DFT results

Compound; Space group; System; experiment; Method; Remark; Calculated band gap [eV]
NaBi; P4/mmm; (110) surface, 7.2 Å film; bulk NaBi (L1_0, P4/mmm): band gap = 0 eV (a metal, no gap); r²SCAN+rVV10; -; 0.00
wurtzite CdS; -; -; band gap = 2.53 eV (298 K); LDA; -; 0.93
In4GaP4As (010); Cm; 8.2 Å thick; -; PBEsol; -; 1.18
ordered In0.5Ga0.5As (100); Pmn21; 16.5 Å thick; bulk In0.5Ga0.5As (alloy, F-43m): band gap = 0.81 eV; HSE06; -; 1.37
Al5P3As2; R3m; (11-20) surface, 5.9 Å film; -; HSE06; doubtful: the step to a band edge, which was taken from another method's bands, may not hold here; 0.95
ilmenite-type ZnSnO3; R-3; (10-11) surface, 8.9 Å film; bulk ZnSnO3 (R-3): band gap = 3.7 eV (powder, optical absorption); PBE0@PBE; -; 3.48
TiNbO4; Pc; -; -; PBEsol; -; 0.00
h-MgO; P63/mmc; (10-10) surface, 18.3 Å film; bulk MgO (NaCl type, Fm-3m): band gap = 8.0 eV; rSCAN; -; 3.63
WGe2 (001); I4/mmm; 16.6 Å thick; -; LDA (VWN); -; 0.00
InN; -; slab cut parallel to the (110) plane, thickness ≈ 11 Å, Sc substituted for the outermost In; -; LAK; -; 0.96
PtAl; -; (001) film, about 7 Å thick; -; PBEsol; -; 0.00
ordered Hg0.5Zn0.5S (11-20); P3m1; 7.9 Å thick; -; LDA; -; 1.77
c-BN (110); -; 3.8 Å thick; bulk BN (cubic, F-43m): band gap = 6.0 eV (uncertainty 0.5 eV, X-ray emission spectra); revTPSS; -; 0.50
InScO3; C2/m; -; -; optB88-vdW; -; 2.95
PdTe; -; slab cut parallel to the (11-20) plane, thickness ≈ 10 Å, Pt substituted for the outermost Pd; -; LDA; -; 0.00
In3GaP4; P-43m; -; In0.75Ga0.25P (P63mc): band gap = 1.6 eV (nanostructure, 10 K, photoluminescence assigned to band-to-band emission); GW (G₀W₀@PBE); -; 1.38